PuAs (Fm-3m): theory against experiment

Lattice constant a. Calculations give 5.744 Å with DFT-PBEsol. In the lab it is 5.86 Å (NaCl type), 5.855 Å (quoted from Gorum), 5.861 Å (NaCl type) and 5.856 Å (NaCl type).

Net moment. Calculations give 2.479 μB/atom with DFT-PBEsol, 2.495 μB/atom with DFT-r2SCAN, 2.5 μB/atom with HSE12s, 2.5 μB/atom with DFT-HSE06, 0 μB/atom with r2SCAN+rVV10, 2.494 μB/atom with r2SCAN-L, 2.264 μB/atom with PBEsol+SOC, 2.472 μB/atom with DFT (LDA), 2.494 μB/atom with rMS-RPBEl, 2.5 μB/atom with BEEF-vdW, 2.498 μB/atom with MS1, 2.485 μB/atom with LDA (VWN) and 2.396 μB/atom with r2SCAN+SOC. Experiment gives 0.175 μB (saturation moment per atom) and 0.335 μB (saturation moment per atom).

Density. Calculations give 11.18 g/cm³ with DFT-PBEsol, 10 g/cm³ with DFT-r2SCAN and 10.19 g/cm³ with r2SCAN+rVV10. Experiment gives 10.39 g/cm³ (fcc).

Bulk modulus. Calculations give 71.93 GPa with MACE-MPA-0 (machine-learned potential), 68.1 GPa with r2SCAN+rVV10, 90.43 GPa with DFT (LDA) and 85.78 GPa with DFT-PBEsol. Measurements give 69 GPa.